{"compound": "VTaO4", "space_group": "Pnc2", "method": "DFT-PBEsol", "total magnetic moment per atom [μ_B/atom]": 0.33}
{"compound": "MnTiO3", "space_group": "R3c", "system": "2 GPa", "method": "BLYP", "total magnetic moment per atom [μ_B/atom]": 0.00}
{"compound": "MnCoPd", "space_group": "I4mm", "method": "DFT (LDA)", "total magnetic moment per atom [μ_B/atom]": 0.00}
{"compound": "Gd2O2Se", "space_group": "P-3m1", "method": "DFT-HSE06", "total magnetic moment per atom [μ_B/atom]": 2.80}
{"compound": "NiMoO3F2", "space_group": "Cmcm", "method": "DFT-r2SCAN", "total magnetic moment per atom [μ_B/atom]": 0.00}
{"compound": "EuAl2Se4", "space_group": "Cccm", "method": "PBE+U", "total magnetic moment per atom [μ_B/atom]": 1.00}
{"compound": "Mg2LaNi9", "space_group": "R-3m", "method": "LAK", "remark": "doubtful", "total magnetic moment per atom [μ_B/atom]": 0.32}
{"compound": "LiPt2CrO4", "space_group": "P4/nmm", "method": "DFT-r2SCAN", "total magnetic moment per atom [μ_B/atom]": 0.38}
{"compound": "AgCrMo2O8", "space_group": "C2/c", "method": "PBE+U", "total magnetic moment per atom [μ_B/atom]": 0.00}
{"compound": "CuCr2O3", "space_group": "C2/m", "method": "PBE+U", "total magnetic moment per atom [μ_B/atom]": 0.17}
{"compound": "PbCrTe3", "system": "two-dimensional (2D) nanosheet", "method": "PW91", "total magnetic moment per atom [μ_B/atom]": 0.57}
{"compound": "FePt", "space_group": "Pm-3m", "experimental value": "FePt (P4/mmm): saturation moment per atom 1.7 μB (magnetization)", "method": "rSCAN", "total magnetic moment per atom [μ_B/atom]": 1.86}